Calculated properties

Hf5BSb3 (space group P63/mcm) | r²SCAN | volume 19 Å³/atom
Hg7 Mo1 Te16 Tl16 (space group Cm, monoclinic) | r²SCAN+rVV10 | volume 33 Å³/atom
Ag4 Ge2 Hg1 S7 (space group Cc, monoclinic) | r²SCAN | volume 23 Å³/atom; vs measured: volume = 22.32 Å³/atom (diffraction)
LiV2N3 (space group Cmcm) | r²SCAN | volume 10 Å³/atom